Calculated properties

intermetallic ZrHf2Zn3 (space group P4/mmm, #123), on the lattice of ZrTi2Zn3; optB86b-vdW; density of states N(E) averaged over approximately EF ± 0.2 eV 0.214 states/eV per atom
indium scandium nitride In2Sc3N5 (space group R3m, #160); PBEsol; average volume per atom 15 A^3/atom
GaIn4P4As (space group I-4m2, #119); HSE06; calculated direct gap Eg,dir 1.351 eV
cesium magnesium cadmium silicide Cs4MgCdSi2 (space group C2/m, #12); PBEsol; Hill shear modulus 5.79 GPa; Hill Young's modulus EH 15.26 GPa; polycrystalline Poisson's ratio ν (Hill average) 0.317; aggregate compressional wave velocity VP 2.377 km s⁻¹; vt (polycrystal) 1.230 km s⁻¹
GaInSSe2 (space group P3m1, #156), on the lattice of InSbSSe2; HSE06; calculated direct gap Eg,dir 1.191 eV
MgTiAu4 (space group Cmmm); SevenNet-0 (machine-learned potential); formation energy from the elements -0.5 eV atom⁻¹
intermetallic Ti2Zn3Al3 (space group Pmmm, #47); PBEsol; density of states N(E) averaged over approximately EF ± 0.2 eV 0.367 states/eV per atom
intermetallic UPt4Cd (space group F-43m, #216); PBEsol (remark: not the ground state; without LO-TO splitting); highest phonon wavenumber at q = 0 (without LO–TO splitting) 261 cm^-1
potassium actinium bismuth telluride K2AcBiTe4 (space group P2/m, #10); r2SCAN-L (remark: doubtful: it includes the strain energy of another functional's geometry); formation energy from the elements -1.2 eV atom⁻¹
intermetallic MoRh8 (space group I4/mmm, #139), -3% biaxial strain in the (001) plane, other dimensions held; AM05; density of states N(E) averaged over approximately EF ± 0.2 eV 0.960 states/eV per atom
calcium vanadium oxide Ca3V2O6 (space group R-3c, #167); r2SCAN; density of states N(E) averaged over approximately EF ± 0.4 eV 0.308 states/eV per atom; degree of spin polarisation around EF 97.13 %; largest local spin magnetic moment μ_spin 1.994 Bohr magnetons
delafossite LaCuO2 (space group R-3m), +3% biaxial strain in the (11-20) plane, other dimensions held; r2SCAN0; calculated direct gap Eg,dir 5.093 eV
lanthanum monogermanide (space group F-43m, #216); PBEsol; density of states N(E) averaged over approximately EF ± 0.2 eV 1.163 states/eV per atom; energy per atom referenced to the Cmcm structure 930.1 meV/atom
KCs2SbF6 (space group Fm-3m, #225); HSE06; average volume per atom 22 A^3/atom
molybdenum(VI) oxide (space group P6/mmm, #191); HSE06; calculated E_gap 0.0 eV; vs observed: MoO3 (orthorhombic layered, Pnma): band gap = 3.0 eV
silver bismuth telluride (space group I-42d, #122); PET-OMat-S (machine-learned potential) (remark: doubtful: the cell is unstable against strain in DFT); second-order elastic constant C11 36.18 GPa; second-order elastic constant C12 29.95 GPa; second-order elastic constant C13 30.96 GPa; second-order elastic constant C33 41.46 GPa; second-order elastic constant C44 -6.72 GPa
intermetallic Ta4Mo3Ir (space group Pmmm, #47), +0.8% biaxial strain in the (001) plane; LDA; density of states N(E) averaged over approximately EF ± 0.2 eV 0.569 states/eV per atom
yttrium tin carbide Y2SnC (space group P6_3/mmc, #194); HSE06; second-order elastic constant C33 180.5 GPa; second-order elastic constant C44 54.53 GPa; polycrystalline Poisson's ratio ν (Hill average) 0.218; aggregate compressional wave velocity VP 5.332 km s⁻¹; vt (polycrystal) 3.201 km s⁻¹; Debye temperature from elastic constants 374.3 K
chromium vanadium zirconium nitride CrVZrN3 (space group P3m1, #156), -0.75% biaxial strain in the (0001) plane; r2SCAN; magnetic moment 0.7 Bohr magnetons per atom
Mo4RhPt2Ni (space group Amm2); TPSS; density of states N(E) averaged over approximately EF ± 0.2 eV 1.014 states/eV per atom
intermetallic Pt5Ag (space group P4/mmm, #123); r2SCAN; density of states N(E) averaged over approximately EF ± 0.2 eV 1.335 states/eV per atom
barium strontium magnesium oxide BaSr2Mg3O6 (space group C2, #5); r2SCAN; electron band mass 0.42 m_e
SnCd6SSe6 (space group R3m, #160); PBEsol (remark: without LO-TO splitting); highest phonon wavenumber at q = 0 (without LO–TO splitting) 217 cm^-1
NbMoRu2Co2 (space group Cm), -1% biaxial strain in the (001) plane; r2SCAN; density of states N(E) averaged over approximately EF ± 0.4 eV 1.000 states/eV per atom